Computed values

When Co<sub>2</sub>CuAl<sub>3</sub> (C2/m) (-2.4% biaxial strain parallel to (001)) is calculated with DFT (PBEsol), the density of electronic states g(E) within roughly 0.2 eV on either side of the Fermi level is 0.619 states/eV per atom, the spin polarization around the Fermi energy is -24.11 % and the largest atomic spin magnetic moment is 0.525 Bohr magnetons. We ran DFT (PBE) on TaCrN<sub>2</sub> (P3m1) and found that its density of electronic states g(E) within roughly 0.2 eV on either side of the Fermi level is 0.471 states/eV per atom, its mean Fermi velocity ⟨v<sub>F</sub>⟩ is 3.655 10⁵ m/s, its spin polarization around the Fermi energy is -0.74 % and its largest atomic spin magnetic moment is 1.645 Bohr magnetons. We ran DFT (PBE) on a sheet of HfTaTe4 (+3% biaxial strain in its plane) and found that its density of electronic states g(E) within roughly 0.2 eV on either side of the Fermi level is 0.532 states/eV per atom, its total energy per atom referenced to zero strain is 14.02 meV per atom and its mean in-plane 2D stress (positive = tensile) is 1.802 N/m. We ran rSCAN on a two-dimensional structure of TiTe<sub>2</sub> and found that its density of electronic states g(E) within roughly 0.2 eV on either side of the Fermi level is 0.381 states/eV per atom. When TiTaCr2C2 (P4mm) is calculated with DFT (LDA), the density of electronic states g(E) within roughly 0.2 eV on either side of the Fermi level is 0.423 states/eV per atom. We ran DFT (r2SCAN) on MgSc (Pm-3m) (at the lattice parameters of MgAg) and found that its density of electronic states g(E) within roughly 0.2 eV on either side of the Fermi level is 1.011 states/eV per atom and its mean Fermi velocity ⟨v<sub>F</sub>⟩ is 3.595 10⁵ m/s. When ordered Ga<sub>2</sub>Se<sub>0.5</sub>Te<sub>2.5</sub> (Cm) (external pressure of 4 GPa) is calculated with rev-vdW-DF2, the density of electronic states g(E) within roughly 0.2 eV on either side of the Fermi level is 0.287 states/eV per atom. When NbRu<sub>3</sub>Al<sub>2</sub> (P-3m1) is calculated with PBE+SOC, the density of electronic states g(E) within roughly 0.2 eV on either side of the Fermi level is 0.459 states/eV per atom. We ran DFT (PBEsol) on ordered TlGaSe<sub>0.5</sub>Te<sub>1.5</sub> (Pmm2) (external pressure of 4.5 GPa) and found that its density of electronic states g(E) within roughly 0.2 eV on either side of the Fermi level is 0.402 states/eV per atom. When CrAu<sub>4</sub> (I4/m) is calculated with DFT (r2SCAN), the density of electronic states g(E) within roughly 0.2 eV on either side of the Fermi level is 0.386 states/eV per atom, the spin polarization around the Fermi energy is 20.51 % and the largest atomic spin magnetic moment is 3.898 Bohr magnetons. As measured, it has an ordered moment of 3.2 μB (Au4X structure, for Cr, literature magnetic measurement). We ran DFT (LDA) on Re2S3Te (P3m1) and found that its density of electronic states g(E) within roughly 0.2 eV on either side of the Fermi level is 0.806 states/eV per atom and its largest atomic spin magnetic moment is 0.000 Bohr magnetons. When HfMoS5 (I4mm) is calculated with LAK, the density of electronic states g(E) within roughly 0.2 eV on either side of the Fermi level is 0.513 states/eV per atom. When Pb<sub>2</sub>FeI<sub>6</sub> (Fm-3m) is calculated with DFT (PBEsol) (remark: doubtful), the density of electronic states g(E) within roughly 0.2 eV on either side of the Fermi level is 0.268 states/eV per atom. When PbCdS<sub>2</sub> (P-6m2) (at the lattice parameters of PbCdSe<sub>2</sub>) is calculated with SCAN (remark: doubtful: a control may not isolate what it is meant to, or may not be quite as described), the density of electronic states g(E) within roughly 0.2 eV on either side of the Fermi level is 0.365 states/eV per atom. We ran DFT (PBE) on RuSi<sub>2</sub> (I4/mmm) and found that its density of electronic states g(E) within roughly 0.2 eV on either side of the Fermi level is 0.638 states/eV per atom, its mean Fermi velocity ⟨v<sub>F</sub>⟩ is 4.773 10⁵ m/s and its total energy relative to the CaF₂-type structure is 7.08 meV per atom. We ran TPSS on hexagonal close-packed Lu and found that its density of electronic states g(E) within roughly 0.2 eV on either side of the Fermi level is 1.388 states/eV per atom and its mean Fermi velocity ⟨v<sub>F</sub>⟩ is 3.984 10⁵ m/s. We ran DFT (LDA) on a two-dimensional structure of PdNb<sub>2</sub>S<sub>4</sub>Se<sub>2</sub> and found that its density of electronic states g(E) within roughly 0.2 eV on either side of the Fermi level is 0.184 states/eV per atom. We ran DFT (PBE) on Pt<sub>2</sub>Cu<sub>3</sub>Al<sub>3</sub> (P-6m2) and found that its density of electronic states g(E) within roughly 0.2 eV on either side of the Fermi level is 0.449 states/eV per atom. We ran TPSS on ZrN (P6<sub>3</sub>/mmc) (+1% uniaxial strain parallel to [0001]) and found that its density of electronic states g(E) within roughly 0.2 eV on either side of the Fermi level is 0.291 states/eV per atom. When CuInSn (I4mm) is calculated with WC (remark: doubtful), the density of electronic states g(E) within roughly 0.2 eV on either side of the Fermi level is 0.498 states/eV per atom and the mean Fermi velocity ⟨v<sub>F</sub>⟩ is 9.261 10⁵ m/s. We ran DFT (PBE) on hexagonal close-packed Sr and found that its density of electronic states g(E) within roughly 0.2 eV on either side of the Fermi level is 1.384 states/eV per atom, its mean Fermi velocity ⟨v<sub>F</sub>⟩ is 2.653 10⁵ m/s, its intraband plasma frequency ω<sub>p</sub> (isotropic average) is 2.479 eV, its Drude plasma frequency for light polarized in the basal plane is 2.234 eV, its ω<sub>p</sub> ∥ c is 2.909 eV and its bulk resistivity × MFP, directional mean is 29.00 10⁻¹⁶ Ω m². When cubic perovskite LiWO<sub>3</sub> (Pm-3m) is calculated with DFT (PBEsol) (remark: doubtful), the density of electronic states g(E) within roughly 0.2 eV on either side of the Fermi level is 0.193 states/eV per atom. When Pd<sub>2</sub>AuIn (Fm-3m) is calculated with DFT (LDA), the density of electronic states g(E) within roughly 0.2 eV on either side of the Fermi level is 0.371 states/eV per atom and the mean Fermi velocity ⟨v<sub>F</sub>⟩ is 9.174 10⁵ m/s. We ran DFT (PBE) on RhGe (F-43m) and found that its density of electronic states g(E) within roughly 0.2 eV on either side of the Fermi level is 0.409 states/eV per atom, its mean Fermi velocity ⟨v<sub>F</sub>⟩ is 8.117 10⁵ m/s and its ΔE relative to Pm-3m is 273.9 meV per atom.